Computed values

Li2TaNbRh2In2 (space group R3m) was studied in DFT-r2SCAN, where its cell volume per atom equals 16 Å³ per atom.
KNaGa2Bi2Sb6 (space group Pmn21) was studied in r²SCAN+rVV10, where its cell volume per atom equals 32 Å³ per atom.
Within DFT-HSE06, NaLuO2 (space group R-3m) is found to have a cell volume per atom of 13 Å³ per atom.
scheelite-type lead tungstate (space group I41/a) was studied in DFT-r2SCAN, where its cell volume per atom equals 15 Å³ per atom. Experiment gives PbWO4 (I41/a) a volume of 14.99 Å³/atom (290 K, diffraction).
BaLa2Nb2WO12 (space group C2/c) was studied in DFT-r2SCAN, where its cell volume per atom equals 15 Å³ per atom.
K2BaYSe3I (space group P21/m) was studied in DFT-r2SCAN, where its cell volume per atom equals 35 Å³ per atom.
KSc2Te4 (space group R-3m) was studied in DFT-r2SCAN, where its cell volume per atom equals 36 Å³ per atom.
Sr3Ga2O6 (space group I4/mmm) was studied in DFT-r2SCAN, where its cell volume per atom equals 14 Å³ per atom.
Li2Au2SnSb (space group P-4m2) was studied in DFT-PBEsol, where its cell volume per atom equals 21 Å³ per atom.
Within r²SCAN+rVV10, BiZn4Sb7O16 (space group P1) is found to have a cell volume per atom of 16 Å³ per atom.
Within DFT-r2SCAN, orthorhombic perovskite calcium titanate is found to have a cell volume per atom of 11 Å³ per atom. In experiments on it, the volume is 11.17 Å³/atom (diffraction).
CoIr2Se4 (space group Fd-3m) was studied in DFT-r2SCAN, where its cell volume per atom equals 20 Å³ per atom.